DFT results

According to r2SCAN+D3(BJ), rhombohedral InGaPSb (R3m) has a heat of formation of -0.15 eV atom⁻¹.

According to WC, tetragonal NaCd2GaO4 (I-42m) (remark: doubtful: it relaxed to a cell whose proportions differ from the given one's by over 8%) has a heat of formation of -1.49 eV atom⁻¹.

According to SevenNet-l3i5 (machine-learned potential), cubic CoGaSn (F-43m) has a heat of formation of -0.14 eV atom⁻¹.

At the PBEsol level, chalcopyrite CdGeAs2 (I-42d) shows a heat of formation of -0.05 eV atom⁻¹. When it is measured, the formation enthalpy is -64.8 kJ/mol.

According to HSE06, NaFeS2 (C2/m) (remark: not the ground state; doubtful: it relaxed to a cell whose proportions differ from the given one's by over 8%) has a heat of formation of -0.33 eV atom⁻¹.

At the LDA level, hexagonal SrPt2Ag3 (P6/mmm) (remark: doubtful: it includes the strain energy of another functional's geometry) shows a heat of formation of -0.26 eV atom⁻¹.

At the MACE-MPA-0 (machine-learned potential) level, tetragonal NbAuAl (I4mm) shows a heat of formation of -0.32 eV atom⁻¹.

At the r2SCAN+SOC level, hexagonal MoPtCu (P-6m2) shows a heat of formation of -0.12 eV atom⁻¹.

At the PBEsol level, tetragonal indium monoselenide (I4/mcm) shows a heat of formation of -0.41 eV atom⁻¹. When InSe (R3m) is measured, the formation enthalpy is -118 kJ/mol (powder, 298 K, standard enthalpy from Barin's thermochemical tables).

According to PBEsol, BaCuSn (P4/nmm) has a heat of formation of -0.41 eV atom⁻¹.

According to SevenNet-l3i5+D3(BJ) (machine-learned potential), NbOIBr (P1) has a heat of formation of -1.55 eV atom⁻¹.

According to PET-OMAD-S (machine-learned potential), rocksalt zinc telluride has a heat of formation of -0.17 eV atom⁻¹. Experimentally, ZnTe (F-43m) has a formation enthalpy of -117.57 kJ/mol.

At the PET-MAD-S 1.6 (machine-learned potential) level, trigonal NbWC (P3m1) shows a heat of formation of -0.34 eV atom⁻¹.

At the r2SCAN level, tetragonal Cs4TlICl4 (I4/m) shows a heat of formation of -1.95 eV atom⁻¹.

According to LDA, pyrite-type MgSe2 (Pa-3) (remark: doubtful: it includes the strain energy of another functional's geometry) has a heat of formation of -0.85 eV atom⁻¹.

According to r2SCAN+D3(BJ)-ATM+SOC, tetragonal Ti2GeSi3 (P4/nmm) has a heat of formation of -0.31 eV atom⁻¹.

According to LDA, tetragonal YHf2TaO8 (I-4m2) has a heat of formation of -3.43 eV atom⁻¹.

According to HSE06, trigonal MnHfN2 (P3m1) (remark: doubtful: a missing or small moment may come from starting with too little spin, or none) has a heat of formation of -0.52 eV atom⁻¹.

According to r2SCAN, rhombohedral In5AlP2As4 (R3) has a heat of formation of -0.42 eV atom⁻¹.

At the LDA level, tetragonal NbAg5 (P4/mmm) shows a heat of formation of 0.08 eV atom⁻¹.

At the PET-OMat-S (machine-learned potential) level, monoclinic Na2LaBiS4 (P2/m) shows a heat of formation of -1.31 eV atom⁻¹.

At the HSE06 level, triclinic KTlCu2BrCl3 (P1) shows a heat of formation of -1.09 eV atom⁻¹.

According to LDA, orthorhombic SnHf3O8 (Immm) (remark: doubtful: it includes the strain energy of another functional's geometry) has a heat of formation of -3.35 eV atom⁻¹.

According to PBEsol, CdZn3O4 (P-4m2) has a heat of formation of -1.33 eV atom⁻¹.

According to HSE06, Ti5In (P-62m) has a heat of formation of -0.06 eV atom⁻¹.

According to rVV10, trigonal Sc2Si (P-3m1) has a heat of formation of -0.11 eV atom⁻¹.

According to r2SCAN, orthorhombic BePbS2 (Pmc2_1) has a heat of formation of -0.82 eV atom⁻¹.

According to r2SCAN+D3(BJ), tetragonal Rh2ZnGa (P4/mmm) has a heat of formation of -0.68 eV atom⁻¹.

At the r2SCAN level, Au2CdGeS3Te (Cm) shows a heat of formation of -0.25 eV atom⁻¹.

According to LDA, monoclinic Sr2HgO2Br2 (C2/m) has a heat of formation of -2.26 eV atom⁻¹.

According to PBEsol, hexagonal Ta3C2S (P6_3/mmc) has a heat of formation of -0.77 eV atom⁻¹.

At the LDA level, CaTlSbCl6 (P312) (remark: doubtful: it includes the strain energy of another functional's geometry) shows a heat of formation of -1.55 eV atom⁻¹.